Simulation summary

Task: estimate the PET-OMat-S (machine-learned potential) result for BeCu2SiTe4 (space group I-4, #82).
Answer: G_VRH 28.93 GPa, modulus of elasticity (Hill average) 73.53 GPa, C11 79.05 GPa, C12 40.73 GPa, C13 40.90 GPa and C33 78.42 GPa

Task: estimate the PBEsol result for BaPt2B2C (space group I4/mmm, #139).
Answer: N(E) within ~0.2 eV of E_F 0.155 states/eV per atom, G_VRH 69.56 GPa, modulus of elasticity (Hill average) 183.9 GPa, C11 228.5 GPa, C12 168.9 GPa and C13 111.3 GPa

Q: What does SevenNet-0 (machine-learned potential) give for TiMoRh3Co3 (space group P-4m2, #115)?
A: The bulk modulus is 207 GPa.

Q: What does r2SCAN give for Ti2NbC2 (space group C2/c)?
A: The volume is 12.5 Å^3/atom.

Task: estimate the LDA result for CoC2N2S2 (space group C2/m) (at 2 GPa) (remark: doubtful).
Answer: volume 12.9 Å^3/atom
Experiment gives CoC2N2S2 (C2/m) at ambient pressure a volume of 16.55 Å³/atom (2 K, diffraction).

Task: estimate the PBEsol result for Cs3Li3Bi2 (space group R-3m).
Answer: wavenumber of the lowest-lying optical phonon at the Brillouin zone centre (negative if imaginary) 31.38 cm-1

Q: What does r2SCAN give for Zn3Se2Te (space group P3m1, #156) (remark: without LO-TO splitting)?
A: The maximum zone-center phonon frequency (no LO-TO splitting) is 227 cm-1.

Task: estimate the HSE06 result for LaCo2SbAs (space group Fmm2, #42) (remark: doubtful).
Answer: volume 20.5 Å^3/atom

Task: estimate the PBEsol result for Y2CuIn (space group P4/mmm).
Answer: room-temperature resistivity 47.7 micro-ohm cm

Q: What does MACE-MPA-0 (machine-learned potential) give for Hf2ZrTiO8 (space group Imm2)?
A: The volume is 12.4 Å^3/atom.

Q: What does r2SCAN give for Sr2RuHgO6 (space group C2/m, #12) (remark: without LO-TO splitting)?
A: The maximum zone-center phonon frequency (no LO-TO splitting) is 659 cm-1.

Q: What does r2SCAN give for CaReF6 (space group R-3m, #166) (at the lattice parameters of SrReF6) (remark: without LO-TO splitting)?
A: The maximum zone-center phonon frequency (no LO-TO splitting) is 607 cm-1.